Ho3Os4Ge13 (Pm-3n); r²SCAN; per-atom electron population of the occupied Ho(5d) states: 2.1; normalized first moment of the occupied Ho 5d projected density of states about EF: -3.21 eV; per-atom electron population of the occupied Os(5d) states: 7.2; normalized first moment of the occupied Os 5d projected density of states about EF: -2.83 eV; per-atom electron population of the occupied Ge(4s) states: 1.4; normalized first moment of the occupied Ge 4s projected density of states about EF: -8.54 eV
triclinic C16H13N3O4 (P-1); r2SCAN+rVV10; hole effective mass at 4° from the a axis: 3.1 m₀; mh* (10° from b): 9.6 m₀
tetragonal B12CaLa (P4/mmm); r²SCAN; CIELAB lightness L*: 57; CIELAB a* (+ red, − green): -9; b* (CIELAB color): -6; chroma (C*ab): 11
tetragonal CrFe2Rh9 (P4/mmm); r²SCAN; N_3d(EF) of Cr in states/(eV·Cr atom): 0.84; N_3d(EF) of Fe in states/(eV·Fe atom): 0.44; N_4d(EF) of Rh in states/(eV·Rh atom): 0.80
rhombohedral CoFe3 (R-3m); r²SCAN; average Bader volume of Fe: 11.3 Å3; average Bader volume of Co: 11.8 Å3
monoclinic Al2Ga2Sr3 (C2/m); r²SCAN; per-atom electron population of the occupied Ga(4s) states: 1.4; normalized first moment of the occupied Ga 4s projected density of states about EF: -5.77 eV; per-atom electron population of the occupied Ga(4p) states: 2.7; normalized first moment of the occupied Ga 4p projected density of states about EF: -1.30 eV; per-atom electron population of the occupied Al(3p) states: 2.7; normalized first moment of the occupied Al 3p projected density of states about EF: -1.95 eV
Mg4In3 (Immm); r²SCAN; per-atom electron population of the occupied In(5s) states: 1.5; normalized first moment of the occupied In 5s projected density of states about EF: -5.44 eV; per-atom electron population of the occupied In(5p) states: 2.9; normalized first moment of the occupied In 5p projected density of states about EF: -2.90 eV
argyrodite-type Ag8S6Ti; r²SCAN; average volume per atom: 20 A^3/atom [observed: volume 19.98 Å³/atom (diffraction)]
orthorhombic AsCrRu (Pnma); r²SCAN; formation energy per atom: -0.3 eV/atom
monoclinic AgCrF4 (P21/c); r2SCAN+U shifted to the HSE06 gap; absorption threshold for vertical transitions at α = 1 μm⁻¹: 4.24 eV; theoretical energy difference ΔE (absorption onset minus band gap): 0.74 eV; absorption threshold for vertical transitions at α = 10 μm⁻¹: 5.15 eV; α at 589 nm (direct transitions only): 0.00 per μm; maximum theoretical PV efficiency for a 0.5-micrometer-thick absorber (direct absorption only): 0.1 %
CsMnBi (P4/nmm); r2SCAN+rVV10; B/G: 1.76; longitudinal speed of sound: 2.39 km s⁻¹; shear wave velocity: 1.36 km s⁻¹; mean sound speed: 1.51 km s⁻¹; ΘD: 137 K; κL,min: 0.26 W/mK
tetragonal AuCaSr (I4mm); r²SCAN; Ca NQCC (absolute value): 1.02 MHz; highest-frequency Ca NQR line: 0.218 MHz
PdAu14As (Amm2); r²SCAN; theoretical band gap Eg: 0.0 eV
monoclinic SSeSi (P21/c); r2SCAN+rVV10; Bader partial charge averaged over Si sites: 2.46 e; Bader partial charge averaged over Se sites: -1.12 e; Bader partial charge averaged over S sites: -1.34 e
monoclinic Cu2La6Sn7 (C2/m); r²SCAN; elastic constant C44: 53.7 GPa; elastic constant C55: 40.3 GPa; elastic constant C66: 35.7 GPa; elastic constant C15: 12.2 GPa; elastic constant C25: -7.1 GPa; elastic constant C35: -0.3 GPa
triclinic La3O24Y13 (P1); r²SCAN; convex hull distance ΔE_hull: 16 meV per atom; E_coh: 7.16 eV/atom; theoretical density: 5.22 g/cm^3
C12H18BrNO3 (P21); HSE; theoretical band gap Eg: 4.4 eV
tetragonal Pd9Sb2Ta (P4/mmm); r²SCAN; DOS at EF: 0.68 per eV per atom
monoclinic BBa2Ir2Si2 (C2/m); r²SCAN; K0: 67 GPa
orthorhombic GaMn3Ti4 (Pmmm); r²SCAN; imaginary part of the interband dielectric function at 3 eV: 18; imaginary part of the interband dielectric function at 5 eV: 9.9
YPdAu2 (Pmmn); r²SCAN; Fermi-level DOS including spin-orbit effects: 0.35 per eV per atom
orthorhombic Co2La2Mn (Immm); r²SCAN; DOS at EF: 0.80 per eV per atom
monoclinic C10H2F4 (P21/c); r2SCAN+rVV10; modulus of rigidity: 4.9 GPa; Young's modulus of elasticity: 13.1 GPa; Poisson ratio (ν): 0.34; theoretical density: 1.76 g/cm^3; bulk modulus under hydrostatic loading: 12.4 GPa; universal anisotropy factor AU: 5.4
tetragonal Au3GaGe4Sr2 (P-4m2); r²SCAN; (ρλ)_max (worst transport axis): 46.8 ×10⁻¹⁶ Ω m²
monoclinic Br8Pb2Tl3 (C2/m); HSE; largest magnitude of the magnetisation integrated over one Br-centred atomic sphere: 0.14 μ_B; largest magnitude of the magnetisation integrated over one Tl-centred atomic sphere: 0.12 μ_B
YMg5Cu2 (Immm); r²SCAN; N_4d(EF) of Y in states/(eV·Y atom): 1.39; N_3d(EF) of Cu in states/(eV·Cu atom): 0.073
tetragonal GeHfNb (I4/mmm); r²SCAN; bare plasma frequency ωpl: 4.54 eV; root-mean-square Fermi velocity: 5.62 ×10⁵ m/s; λ × ρ0: 14.5 ×10⁻¹⁶ Ω m²; lowest free-carrier plasma energy: 3.99 eV; largest principal plasma frequency: 4.80 eV; ρ × λ (best axis): 13.5 ×10⁻¹⁶ Ω m²
tetragonal CrGaRu (I4mm); r²SCAN; optical reflectivity R at 450 nm: 54 %; optical reflectivity R at 550 nm: 55 %; optical reflectivity R at 633 nm: 55 %; optical reflectivity R at 650 nm: 55 %
cubic AgF6Po (Fm-3m); r²SCAN; bare Drude plasma energy: 2.50 eV; position of the lowest plasmon resonance: 2.05 eV; onset of interband transitions: 0.42 eV; photon-energy span of the clear window above the plasmon: 3.36 eV; plasmonic figure of merit −ε′/ε″ at 633 nm: 1.3; total solar absorptance of an opaque surface: 49 %
tetragonal Cl2Cs (I4/mmm); r2SCAN+rVV10; convex hull distance ΔE_hull: 28 meV per atom; E_coh: 2.77 eV/atom; theoretical density: 3.04 g/cm^3
hexagonal CeCl6U (P-6); HSE; theoretical band gap Eg: 2.5 eV
monoclinic EuKO8W2 (C2/c); r²SCAN; unsigned on-site spin magnetic moment (Eu, w/ SOC): 5.89 μ_B